First-principles data

With DFT (PBEsol), we obtain for intermetallic InTiGa₂ (space group P4/mmm, no. 123) (remark: without LO-TO splitting) a maximum zone-center phonon frequency (no LO-TO splitting) of 224 cm⁻¹.

Calculations on CaRh3Ga2 (space group P6/mmm) (on the lattice of LaRh3Ga2) with HISS+SOC (remark: doubtful) yield a N(E) within ~0.2 eV of E_F of 0.315 states/eV per atom.

In the lab, unstrained PtNi (disordered, Fm-3m) shows a saturation moment per atom of 0.25 μB (disordered, vibrating sample magnetometer). Calculations on PtNi (space group R-3m) (+1% biaxial strain in the (11-20) plane) with optB86b-vdW yield a magnetic moment per atom of 0.48 μB per atom.

Calculations on CsRbK₂Au₂Sb₂ (space group Pm, no. 6) ((001) plane strained biaxially by -1%) with HSE06 hybrid DFT yield a computed min. direct gap of 1.597 eV.

Calculations on intermetallic Hf₃In₂Al (space group P4/mmm, no. 123) with DFT (PBEsol) yield a basal-plane ρλ of 8.762 10⁻¹⁶ Ω m², a ρλ figure of merit for c-axis transport of 31.14 10⁻¹⁶ Ω m², a ν (Hill average) of 0.268, a longitudinal sound speed in the polycrystalline material of 4.199 km/s, a polycrystalline shear wave velocity of 2.363 km/s and a Debye temperature (elastic) of 288.6 K.

With DFT (PBEsol), we obtain for half-Heusler ZrPtSn (uniaxial [001] strain of -1.5%) a ΔE vs. the undeformed cell of 2.555 meV per atom and a uniaxial stress (tension positive) of -2.465 GPa.

Calculations on Hf₃TiN₄ (hafnium titanium nitride) (space group Pmmm, no. 47) with r2SCAN+rVV10 yield a formation energy of -1.97 eV per atom.

Calculations on CdMg4S4Se (space group I-4m2) (-3% biaxial strain in the (110) plane) with DFT (PBEsol) yield a volume per atom of 23.2 Å^3/atom.

Calculations on Cs2Li2ThO4 (space group C2/m) with HLE16 (remark: doubtful) yield an orientationally averaged effective hole mass (harmonic average) of 5.328 mₑ.

Calculations on intermetallic Ag₂Au₄In (space group Cm, no. 8) with vdW-DF2 yield a formation energy of -0.07 eV per atom.

With DFT (PBEsol), we obtain for LaNbGe (lanthanum niobium germanide) (space group P4/nmm, no. 129) a computed energy gap of 0.00 eV.

In the lab, Cu2ZnGeS4 (I-4) shows a band gap of 2.25 eV (single crystal, spectroscopic ellipsometry at room temperature). With HSE06 hybrid DFT, we obtain for kesterite Cu2ZnGeS4 (space group I-4) a computed min. direct gap of 1.999 eV.